First-principles data

crystal, space group, method, result, measured
Sr4Bi2O, I4mm, perturbation theory (r2SCAN), "electronic permittivity, as AMSET was given it 8.1", -
trigonal CIn6V10, P-31m, r2SCAN, density 7.00 g/cm³; energy above competing phases 200 meV/atom; cohesive energy 4.00 eV/atom; states at Fermi level 0.64 per eV per atom, -
LiBeAs, P4/nmm, "r2SCANh, of the electrons alone, at long wavelengths", birefringence 0.315; refractive index 2.800, -
tetragonal CdMoO6Te, P-42_1m, "r2SCAN, of the electrons alone, at long wavelengths", birefringence 0.229; refractive index 2.112, "size of the birefringence 0.2868 (at 514 nm, optically negative, ordinary less extraordinary index)"